Calculated properties

According to r2SCAN+D3(BJ)-ATM, the trigonal Ga2BP3(11-20) surface in P3m1 (d_slab = 3.6 Å) has an E_vac − E_VBM of 5.92 eV.
At the SevenNet-l3i5 (machine-learned potential) level, the (010) surface of Mn2GeO4 in Pbam (13.9 Å film) (remark: not the ground state) shows an E_surf of 0.98 J m-2.
At the HISS level, the tetragonal Al5Pd4Co(110) surface in P4/mmm (d_slab = 6.3 Å) shows a N(E) within ~0.2 eV of EF of 0.304 states/eV per atom, a degree of spin polarisation around EF of 4.91 % and a maximum site-projected spin moment of 1.744 μ_B.
According to DFT-r2SCAN, the orthorhombic ordered In0.5Ga0.5As(010) surface in Pmc21 (d_slab = 21.6 Å) has an E_surf of 0.57 J m-2.
According to DFT-HSE06, tetragonal GaAuPt6 in P4/mmm has a N(E) within ~0.4 eV of EF of 0.686 states/eV per atom.
At the DFT-r2SCAN level, the tetragonal RbClF(100) surface in I4/mmm (d_slab = 7.9 Å) shows an electron affinity (EA) of 3.01 eV.
According to DFT-r2SCAN, hexagonal InZr3Hf3 in P63/m has a length of lattice vector a of 8.430 Å and a unit-cell parameter c of 5.139 Å.
According to DFT-HSE06, the beta-GaAgO2(100) surface (d_slab = 10.9 Å) has an E_surf of 0.87 J m-2.
According to PET-OMAD-S (machine-learned potential), monoclinic Ga2AlCu4BS8 in C2 has a ΔEf of -0.60 eV/atom.
According to mBEEF, neutral Hf on the Sn site in trigonal PtSnHfS6 in P3m1 (36-atom host supercell) has a calculated max. energy gap near EF of 0.645 eV and a calculated HOMO-LUMO energy gap ΔEHL of 0.645 eV.
According to DFT-r2SCAN, a neutral vacancy on the Mo sublattice in orthorhombic MoTaTi2Si4 in Pmm2 (32-atom host supercell) has an average outward displacement of the defect's nearest neighbors of -0.073 Å and a displacement d_max of the most displaced host atom of 0.176 Å.
According to DFT-PBEsol, the tetragonal Mn2Sc2CSi2(100) surface in I4/mmm (d_slab = 9.4 Å) has a net spin moment of 0.22 μB/atom.
At the BEEF-vdW level, Cu4SiGeTe6 in Cm shows a cell volume per atom of 28.0 Å³/atom.
According to EAM (force field), the tetragonal FeNi3(100) surface in P4/nmm (d_slab = 6.1 Å) has an E_surf of 1.98 J m-2.
At the r2SCAN+D3(BJ) level, monoclinic V3Te4Se2 in Cm shows a cell volume per atom of 22.9 Å³/atom.
According to DFT-PBEsol, hexagonal Pt2Te in P63/mmc has a ΔEf of -0.16 eV/atom.
According to MACE-MPA-0 (machine-learned potential), monoclinic Sc6GeTe5 in C2/m has a cell volume per atom of 25.1 Å³/atom.
According to DFT-HSE06, the tetragonal Zn5S2SeTe2(100) surface in I-4m2 (d_slab = 6.1 Å) has a mean nearest-neighbor separation of 2.413 Å, a geometric slab thickness excluding atomic radii of 4.714 Å and a shortest interatomic distance of 2.304 Å.
At the DFT-r2SCAN level, the orthorhombic Ni4Pt3Fe(010) surface in Immm (d_slab = 3.7 Å) shows a work function φ of 5.12 eV.
According to DD-r2SCANH, a neutral vacancy on the O sublattice (4-fold site) in monoclinic U2Cs2O7 in C2/m (33-atom host supercell) has a net spin magnetic moment per cell of 2 μ_B and a maximum site-projected spin moment of 1.106 μ_B.
According to HSE06+D3(BJ), substitutional P on the S site (next to 1 Mo and 2 Ti) in monoclinic Mo2TiS3Se3 in Cm (site fraction 1/9) (remark: doubtful: a missing or small moment may come from starting with too little spin, or none) has a calculated HOMO-LUMO energy gap ΔEHL of 0.000 eV.
At the DFT-PBEsol level, a neutral vacancy on the Te sublattice (site 5 of 5) in triclinic Hg5CdSeTe5 in P1 (24-atom host supercell, chemical potentials taken from the elemental phases) shows a formation energy of 1.34 eV.
According to MVS, Nb3Cu2 in I4/mmm has a N(E) within ~0.2 eV of EF of 0.590 states/eV per atom.
According to LAK, substitutional Pb on the Ga site (site 3 of 4) in triclinic Al4Ga4NP7 in P1 (site fraction 1/8) (remark: doubtful: the moment doesn't fit the electron count, so bands are partly filled on this k-mesh) has a net spin magnetic moment per cell of 0.778 μ_B and a maximum site-projected spin moment of 0.166 μ_B.
At the HSE12s level, the (100) surface of FeIr2 in C2/m (9.3 Å film) (remark: not the ground state; doubtful) shows a work function φ of 4.73 eV.
According to HISS, Pb substituting for In in InNiF6 in R-3 (1 in 4) (remark: doubtful: the run may have ended in a false, metastable or unconverged electronic or spin state) has a calculated max. energy gap near EF of 1.456 eV, a calculated HOMO-LUMO energy gap ΔEHL of 0.311 eV, a net spin magnetic moment per cell of 5 μ_B and a maximum site-projected spin moment of 1.689 μ_B.
At the DFT (LDA) level, a neutral vacancy on the P sublattice (site 1 of 2) in triclinic CdBaP2O7 in P-1 (44-atom host supercell) shows a net spin magnetic moment per cell of 1 μ_B and a maximum site-projected spin moment of 0.411 μ_B.
According to DFT-r2SCAN, the tetragonal Cs2GeCl4Br2(101) surface in I4/mmm (d_slab = 11.9 Å) has an electron affinity (EA) of 4.33 eV.
According to DFT-r2SCAN, orthorhombic ordered CdSe0.25Te0.75 in Amm2 has a length of lattice vector a of 4.570 Å, a unit cell dimension b of 9.135 Å, a unit-cell parameter c of 12.88 Å, a crystallographic density Dx of 5.629 g/cm³, a mean nearest-neighbor separation of 2.752 Å and a mean Te–neighbor distance (4 nearest neighbors) of 2.826 Å.
According to r2SCAN+SOC, Pt2Ga3 in C2/m has a N(E) within ~0.4 eV of EF of 0.223 states/eV per atom.
According to r2SCAN+rVV10, the tetragonal InFrO2(110) surface in I-42d (d_slab = 20.2 Å) has an E_surf of 0.92 J m-2.
In experiments on undoped BaGe7P12 (R-3), the band gap is 1.6 eV (powder, diffuse reflectance). According to optB88-vdW, substitutional Sb on the Ge site (6-fold site) in rhombohedral BaGe7P12 in R-3 (site fraction 1/14) has a calculated max. energy gap near EF of 0.819 eV and a calculated HOMO-LUMO energy gap ΔEHL of 0.000 eV.